EuTa2O6 (Pnma): theory against experiment

Volume: lab: 13.12 Å³/atom (diffraction) | calculated: r2SCAN 12.98 Å³/atom